With MACE-MPA-0 (machine-learned potential), we obtain for PbZn3S4 (P3m1) a C11 of 82.35 GPa, a C12 of 39.56 GPa, a C13 of 25.87 GPa, a C33 of 99.69 GPa and a C44 of -56.77 GPa.
Calculations on Mg<sub>2</sub>MoC<sub>2</sub>F (P-6m2, #187) (constrained to the Mg<sub>2</sub>MoN<sub>2</sub>F lattice) with DFT (PBEsol) yield an electronic density of states near the Fermi level (within about 0.2 eV) of 0.527 states/eV per atom.
Calculations on zinc metavanadate (C2, #5) (biaxially strained by +2.25% in the (001) plane) with DFT (PBEsol) (remark: doubtful: the k-points may have missed a band edge, or a crossing of bands) yield an electron band mass of 4.26 mₑ.
With DFT (PBE), we obtain for L12 Pt<sub>3</sub>Fe (Pm-3m, #221) (remark: not the ground state) a bulk modulus K of 226 GPa.
With PBE+D3(BJ), we obtain for W<sub>3</sub>MoS<sub>4</sub>Te<sub>4</sub> (Pm, #6) (uniaxial strain ε = +3% along [010]) a volume per atom of 21.5 Å3/atom.
With DFT (PBE), we obtain for Li3Pt (Fm-3m) an electronic density of states near the Fermi level (within about 0.2 eV) of 0.317 states/eV per atom and an average v<sub>F</sub> of 6.350 10⁵ m/s.
Calculations on lithium nitrate (R-3c, #167) (uniaxial strain ε = +1.5% along [11-20]) with DFT (PBEsol) yield a calculated lowest direct bandgap of 3.365 eV.
With PET-OMat-S (machine-learned potential), we obtain for titanium dioxide (Pnma, #62) (under +0.75% shear between [100] and [001]) a lowest zone-centre optic mode frequency (negative when imaginary) of 24.64 1/cm.
With HSE06@PBE, we obtain for In<sub>2</sub>AlN<sub>3</sub> (P-3m1, #164) (under an applied pressure of 4 GPa) a calculated band gap of 2.05 eV.
Calculations on HfZrTi<sub>2</sub>Ge<sub>4</sub>Si<sub>4</sub> (C222, #21) with LAK yield an electronic density of states near the Fermi level (within about 0.4 eV) of 0.319 states/eV per atom.
With PBE+D3(BJ), we obtain for NaLiH<sub>2</sub> (P4/mmm, #123) a lowest zone-centre optic mode frequency (negative when imaginary) of 132.6 1/cm.
Calculations on CuIn<sub>2</sub>Sn<sub>2</sub> (C2/c, #15) (uniaxial strain ε = -4.5% along [010]) with DFT (PBEsol) (remark: doubtful) yield a strain averaged over the two transverse directions of 1.752 %.
With TPSS, we obtain for W<sub>2</sub>NbCN<sub>2</sub> (Cm, #8) (Cm-ordered, unlike-pair fraction 44%) a calculated band gap of 0.00 eV.
With HSE06@PBE, we obtain for GeSi<sub>5</sub> (P3m1, #156) (biaxially strained by -1% in the (0001) plane) a calculated lowest direct bandgap of 1.535 eV.
Calculations on SrPbTi2O6 (P4/mmm) (+1.5% biaxial strain in the (001) plane) with PET-MAD-S 1.6 (machine-learned potential) yield a lowest zone-centre optic mode frequency (negative when imaginary) of -199.2 1/cm.
With DFT (PBEsol), we obtain for InAlN<sub>2</sub> (P3m1, #156) (uniaxial strain ε = -1.5% along [0001]) a unit-cell parameter a of 3.326 Å, a length of lattice vector c of 10.68 Å, a ρ<sub>calc</sub> of 5.513 g/cm³, an average nearest-neighbor distance ⟨d<sub>NN</sub>⟩ of 1.964 Å, a shortest N–neighbor distance in the first coordination shell of 1.865 Å and a distance from N to its farthest first-shell neighbor of 2.171 Å.
Calculations on TiTaSi<sub>2</sub> (R-3m, #166) with DFT (r2SCAN) yield a formation energy of -0.28 eV per atom.
Calculations on 4H-Ge (P63/mmc) (+1.5% biaxial strain in the (0001) plane) with DFT (PBE) yield a volume per atom of 24.6 Å3/atom. In experiments on unstrained Ge (Fd-3m), the volume is 22.64 Å³/atom (298 K, diffraction).
With EAM (force field), we obtain for ZrTaCu2 (P4mm) (at 2 GPa) a volume per atom of 15.1 Å3/atom.
Calculations on alpha-germanium nitride (biaxially strained by +1% in the (10-10) plane) with PET-OMAD-S (machine-learned potential) yield a volume per atom of 12.6 Å3/atom.
With DFT (PBE), we obtain for GaAlPSb (Pm, #6) (constrained to the GaAlAsSb lattice) an average nearest-neighbor distance ⟨d<sub>NN</sub>⟩ of 2.516 Å and an average distance from the P site to its 4 nearest neighbors of 2.475 Å.
Calculations on CoZr<sub>3</sub>O<sub>4</sub>F<sub>6</sub> (Fm-3m, #225) with PBE+U yield a volume per atom of 11.3 Å3/atom.
With DFT (PBEsol), we obtain for Zn<sub>4</sub>Sb<sub>2</sub>S (P4/mmm, #123) a volume per atom of 22.1 Å3/atom.
With PET-OMat-S (machine-learned potential), we obtain for TaSiGe<sub>2</sub> (P-4m2, #115) (remark: doubtful: it relaxed to a cell whose proportions differ from the given one's by over 8%) a formation energy of 0.64 eV per atom.